| compound | symmetry | system | method | remark | result | experiment |
|---|---|---|---|---|---|---|
| Ta2WB4 | Immm | - | r2SCAN | - | density of states N(E) averaged over approximately EF ± 0.2 eV 0.292 states/eV per atom | - |
| CaLa2SnN | P4/mmm | - | WC | - | density of states N(E) averaged over approximately EF ± 0.2 eV 0.484 states/eV per atom | - |
| ScTa5 | P-62m | - | WC | - | density of states N(E) averaged over approximately EF ± 0.2 eV 1.244 states/eV per atom | - |
| Ti5Mo3 | Pmm2 | - | optB88-vdW | - | density of states N(E) averaged over approximately EF ± 0.2 eV 1.504 states/eV per atom | - |
| Ca4Pt2FeNiN2 | I4/mmm | -0.8% biaxial strain in the (001) plane | r²SCAN+rVV10 | - | density of states N(E) averaged over approximately EF ± 0.2 eV 0.331 states/eV per atom; spin polarization near the Fermi level 34.60 %; largest local spin magnetic moment μ_spin 2.377 Bohr magnetons | - |
| HfSnSe2Te2 | C2/m | (100) in-plane biaxial strain of +1% | r²SCAN+D3(BJ) | doubtful: it relaxed to a cell whose proportions differ from the given one's by over 8% | density of states N(E) averaged over approximately EF ± 0.2 eV 0.359 states/eV per atom; energy relative to the unstrained structure 1.490 meV/atom; mean in-plane stress σ∥ (positive = tensile) 0.744 GPa | - |
| Ba3InO | Pm-3m | (001) in-plane biaxial strain of +3% | rSCAN | - | density of states N(E) averaged over approximately EF ± 0.2 eV 0.883 states/eV per atom | - |
| MnGa | Pm-3m | - | LDA | - | density of states N(E) averaged over approximately EF ± 0.2 eV 0.849 states/eV per atom; average vF 3.314 10⁵ m/s; spin polarization near the Fermi level -69.84 %; largest local spin magnetic moment μ_spin 1.679 Bohr magnetons | - |
| Ag3BiS4 | I-42m | - | r²SCAN+SOC | - | density of states N(E) averaged over approximately EF ± 0.2 eV 0.403 states/eV per atom | - |
| HfAuZn2 | F-43m | - | rSCAN | - | density of states N(E) averaged over approximately EF ± 0.2 eV 0.313 states/eV per atom; average vF 7.492 10⁵ m/s | - |
| FeAl | Imma | (001) in-plane biaxial strain of +3% | MS-PBEl | doubtful: it relaxed to a cell whose proportions differ from the given one's by over 8% | density of states N(E) averaged over approximately EF ± 0.2 eV 0.567 states/eV per atom; average vF 3.939 10⁵ m/s; spin polarization near the Fermi level -37.75 %; largest local spin magnetic moment μ_spin 2.204 Bohr magnetons; energy relative to the unstrained structure 22.02 meV/atom; mean in-plane stress σ∥ (positive = tensile) 8.678 GPa | unstrained FeAl (Pm-3m): ordered moment = 0 μB (for Fe) |
| rock-salt InN | Fm-3m | -0.5% uniaxial strain along [111] | PBEsol | - | density of states N(E) averaged over approximately EF ± 0.2 eV 0.018 states/eV per atom; energy relative to the unstrained structure 0.295 meV/atom; σ_uniaxial (tensile > 0) -1.508 GPa | - |
| HgScAu2Si2 | P-6m2 | - | vdW-DF-cx | - | density of states N(E) averaged over approximately EF ± 0.2 eV 0.313 states/eV per atom | - |
| Hf2TiSe3Te3 | P3m1 | pressurized to 2 GPa | HSE06+D3(BJ) | - | density of states N(E) averaged over approximately EF ± 0.2 eV 0.201 states/eV per atom | - |
| LaGe | Pnma | - | WC | - | density of states N(E) averaged over approximately EF ± 0.2 eV 0.853 states/eV per atom | - |
| TiV2Si6 | C222 | - | WC | - | density of states N(E) averaged over approximately EF ± 0.2 eV 0.339 states/eV per atom | - |
| YScSb2 | R-3m | - | WC | - | density of states N(E) averaged over approximately EF ± 0.2 eV 0.171 states/eV per atom; average vF 6.788 10⁵ m/s | - |
| LaPdGe2Si | I4mm | - | LDA | - | density of states N(E) averaged over approximately EF ± 0.2 eV 0.259 states/eV per atom | - |
| MoAlO4 | Cmmm | - | r2SCAN | - | density of states N(E) averaged over approximately EF ± 0.2 eV 0.212 states/eV per atom; polarization-averaged intraband plasma energy 2.504 eV; orientationally averaged ρλ figure of merit 34.63 10⁻¹⁶ Ω m² | - |
| Nb6InSn | Pm-3 | uniaxial strain ∥ [001]: +1% | optB88-vdW | - | density of states N(E) averaged over approximately EF ± 0.2 eV 1.491 states/eV per atom | - |
| SrMg4Sc | F-43m | +1.6% uniaxial strain along [110] | BEEF-vdW | - | density of states N(E) averaged over approximately EF ± 0.2 eV 0.872 states/eV per atom; energy relative to the unstrained structure 1.180 meV/atom; σ_uniaxial (tensile > 0) 0.826 GPa | - |
| W2Ru5Ag | Amm2 | - | r2SCAN | - | density of states N(E) averaged over approximately EF ± 0.2 eV 0.739 states/eV per atom | - |
| La2PtTe | R-3m | - | rev-vdW-DF2 | - | density of states N(E) averaged over approximately EF ± 0.2 eV 0.566 states/eV per atom; average vF 3.060 10⁵ m/s; Hill shear modulus 26.92 GPa; polycrystalline Young's modulus (Hill) 70.67 GPa; elastic tensor component C11 95.55 GPa; elastic tensor component C12 38.54 GPa | - |
| PdNiSn2 | P4/mmm | - | MS-PBEl | - | density of states N(E) averaged over approximately EF ± 0.2 eV 0.511 states/eV per atom; average vF 6.184 10⁵ m/s | - |